Computed values

| compound | symmetry | system | expt. | method | volume per atom [Å3/atom] |
|---|---|---|---|---|---|
| rhombohedral Ga2AlB3N6 | R3 | P = 6 GPa | - | rev-vdW-DF2 | 9.9 |
| Ta2NbPO10 | Pmm2 | - | - | SevenNet-l3i5 (machine-learned potential) | 11.9 |
| tetragonal Co2PtPd | P4mm | -3.6% isotropic strain within the (110) plane | - | GGA-PBE | 13.0 |
| RbZn2AsS | I-4m2 | - | - | PBE+D3(BJ)+U | 26.0 |
| tetragonal ordered Ga0.5Al0.5P | P-4m2 | - | - | GGA-PBEsol | 20.3 |
| cubic In | Im-3m | - | In (I4/mmm): volume = 26.02 Å³/atom (diffraction) | r²SCAN+D3(BJ) | 26.0 |
| rhombohedral ordered CdSe0.5Te0.5 | R3m | -1.5% isotropic strain within the (0001) plane | - | r²SCAN+D4 | 31.1 |
| monoclinic In2GaSb3 | Pm | [001] axis strained uniaxially by -3% | - | GGA-PBE | 33.8 |
| orthorhombic TaTi2Al6 | C222 | P = 20 GPa | - | GGA-PBEsol | 14.4 |
| trigonal ordered Ta0.5Nb0.5As0.5P0.5 | P3m1 | - | - | GGA-PBE | 16.8 |
| rock salt BP | - | - | BP (F-43m): volume = 11.77 Å³/atom (diffraction) | PBEsol+D3 | 9.7 |
| GeY2Sb2Te7 | P3m1 | +3% biaxial strain in the (0001) plane | - | rev-vdW-DF2 | 33.1 |
| β-Ga2O3 | - | [100] axis strained uniaxially by +3% | unstrained Ga2O3 (C2/m): volume = 10.44 Å³/atom (273 K, diffraction) | GGA-PBEsol | 10.7 |
| marcasite-type OsSb2 | - | - | volume = 20.95 Å³/atom (diffraction) | r²SCAN | 21.7 |
| tetragonal BaFe2SnO6 | P4/mmm | P = 1.5 GPa | - | SevenNet-l3i5 (machine-learned potential) | 12.1 |
| antifluorite Mg2Ge | Fm-3m | - | - | PET-OMat-S (machine-learned potential) | 22.0 |